DFT results

MoTiGaC in P-3m1 by PET-OMat-S (machine-learned potential) => lowest zone-center optical phonon frequency (negative if imaginary) 90.25 cm^-1
barium chromate(V) (Ba₃Cr₂O₈) in R-3m, biaxial ε_∥ = +2.25%, (10-10) plane by AM05 => net spin moment 0.15 μ_B/atom
V₄N in Pm-3m, biaxial ε_∥ = -0.5%, (110) plane by GGA-PBEsol => mean atomic volume 11.7 Å³/atom
LaScNb₂Si₂ in Ima2, keeping the LuScNb₂Si₂ lattice by HSEsol => calculated band gap 0.00 eV
cobalt (Co) in Fm-3m, -2% [001] uniaxial strain by GGA-PBEsol => mean atomic volume 10.4 Å³/atom; vs observed: unstrained Co (Fm-3m): volume 11.13 Å³/atom (291 K, diffraction)
ScIn₃AlN₅ in R3m by r²SCAN => hole effective mass (harmonic mean over directions) 0.533 mₑ, arithmetic mean of the Voigt and Reuss shear moduli 57.20 GPa, polycrystalline Young's modulus (Hill) 152.4 GPa, second-order elastic constant C11 243.1 GPa, second-order elastic constant C12 107.8 GPa
Fe₅Co₂Ni in Cmm2, +2% [100] uniaxial strain by LDA => DOS near E_F (about ±0.2 eV) 1.242 states/eV per atom, DOS spin polarization near E_F -30.23 %, maximum site-projected spin moment 2.362 Bohr magnetons
ErTi₂Ga₄ in I4/mmm, biaxial ε_∥ = +0.5%, (001) plane by SevenNet-0 (machine-learned potential) => strain energy per atom 0.288 meV atom⁻¹, ⟨σ_∥⟩ (tension positive) 0.514 GPa
LiCa2AlSe4 in I-4 by GGA-PBEsol => formation energy -1.37 eV/atom
Fe13Co2 in C2/m by PET-OMat-S (machine-learned potential) => formation energy -0.02 eV/atom
CsRbMnF₅ in Pmmm by SevenNet-l3i5 (machine-learned potential) => arithmetic mean of the Voigt and Reuss shear moduli 9.78 GPa, polycrystalline Young's modulus (Hill) 25.18 GPa, VRH Poisson's ratio 0.287, isotropic aggregate V_P 3.040 km/s, transverse sound velocity v_t of the polycrystalline aggregate 1.661 km/s, Debye characteristic temperature from elastic data 198.1 K
Hf₄ZrTiN₄O₆ in Cm, at p = 2 GPa by r²SCAN => calculated band gap 2.56 eV
HgPbF6 in P-3 by r²SCAN => DOS near E_F (about ±0.4 eV) 0.155 states/eV per atom
PdNi2 in C2/m, on the lattice of CoNi2 by r²SCAN => net spin moment 0.59 μ_B/atom
mercury(II) cyanamide (HgCN₂) in P2₁/c, at p = 2 GPa by Hartree-Fock => calculated smallest direct gap 10.05 eV
TaW2N3 in R32 by GGA-PBEsol (remark: without LO-TO splitting) => ω_max(Γ) 560 cm^-1
Li₂TlAsS₄ in I-42m, biaxial ε_∥ = +1.5%, (100) plane by DD-r2SCANH => strong-absorption edge at α = 10 × 10⁴ cm⁻¹ 4.237 eV, optical reflectance for 589 nm light 16.38 %, index of refraction at 589 nm 2.360, imaginary part of the refractive index at 589 nm 0.000, index of refraction at 193 nm 2.482, imaginary part of the refractive index at 193 nm 1.428
Zr2SnS2Se4 in P3m1 by r2SCAN+rVV10 => ρ_calc 5.061 g/cm^3, mean nearest-neighbour distance 2.644 Å, a-axis lattice constant 3.757 Å, unit-cell edge length c 18.29 Å, mean bond length between the Sn site and its 6 nearest neighbours 2.648 Å
Na₂CuSbS₄ in I-42m by GGA-PBEsol (remark: doubtful) => hole effective mass (harmonic mean over directions) 0.802 mₑ
Mg₃Zn₃S₄Te₂ in P3m1 by r²SCAN => a-axis lattice constant 4.061 Å, unit-cell edge length c 20.30 Å, ρ_calc 3.737 g/cm^3, mean nearest-neighbour distance 2.440 Å
zinc-blende mercury selenide in F-43m, sheared by +1.5% between the [001] and [110] axes by PET-OMat-S (machine-learned potential) => strain energy per atom 0.435 meV atom⁻¹, σ_shear 0.315 GPa
C₄H₆Cl₁₀Ge₄ in P-1, +0.5% [010] uniaxial strain by HSE06+D3 => mean atomic volume 20.7 Å³/atom
Ga₅NP₂As₂ in R3m by PET-OMAD-S (machine-learned potential) => arithmetic mean of the Voigt and Reuss shear moduli 39.95 GPa, polycrystalline Young's modulus (Hill) 102.8 GPa, second-order elastic constant C11 135.1 GPa, second-order elastic constant C12 59.49 GPa, second-order elastic constant C13 41.62 GPa, second-order elastic constant C33 167.2 GPa
VW₄Ge₃ in I4/mcm, biaxial ε_∥ = +1.5%, (001) plane by GGA-PBEsol => strain energy per atom 9.279 meV atom⁻¹, ⟨σ_∥⟩ (tension positive) 6.683 GPa
Cs₂TlAlCl₆ in Fm-3m by PET-OMat-S+D3(BJ) (machine-learned potential) => mean atomic volume 31.1 Å³/atom
Co₂ScO₆ in P-31m by HSE06 => maximum site-projected spin moment 0.356 Bohr magnetons
UMn₂Ge₂ in I4/mmm by HLE17 (remark: doubtful) => calculated band gap 0.00 eV; vs observed: band gap 0 eV (a metal, no gap)
W₃Mo₃Ni₂ in P4mm, sheared by +1.5% between the [001] and [110] axes by HSE12+SOC => calculated band gap 0.00 eV
C₂H₆Mg in P2₁/c, keeping the C₂H₆Zn lattice by rVV10 (remark: doubtful) => hole effective mass (harmonic mean over directions) 1.903 mₑ
TiWNi₂Si₂ in P2₁/m by LAK (remark: doubtful: it includes the strain energy of another functional's geometry) => formation energy -0.52 eV/atom
HgCd3S4 in R3m, on the lattice of HgZn3S4 by AM05 => hole effective mass (harmonic mean over directions) 0.286 mₑ
h-boron nitride, +1.5% uniaxial deformation along [1-100], cell otherwise fixed by HSE06 => calculated band gap 4.70 eV; vs observed: unstrained BN (hexagonal, P63/mmc): band gap 5.97 eV (bulk)